According to PBEsol, the (10-10) hexagonal close-packed aluminum surface (9.8 Å film) has a work function φ of 4.06 eV. When Al (Fm-3m) is measured, the work function is 4.41 eV.
According to r2SCAN+SOC, the Si_Al defect (site 3 of 3) in rhombohedral ordered In0.2Ga0.2Al0.6As [R3m] (1 in 12) (remark: doubtful: it includes the strain energy of another functional's geometry) has a substitution energy of 2.16 eV.
According to PBE, the (11-20) rhombohedral ordered Ga0.25Al0.75Sb surface [R3m] (4.4 Å film) has a mean NN distance of 2.644 angstrom, a height difference between the highest and lowest nuclei in the film of 2.790 angstrom and a minimum interatomic distance of 2.642 angstrom.
At the PBE level, C54 TiSi2 [Fddd] shows a ΔH_f of -0.53 eV atom⁻¹. As measured, TiSi2 (Fddd) has a formation enthalpy of -160 kJ/mol (mass spectrometry).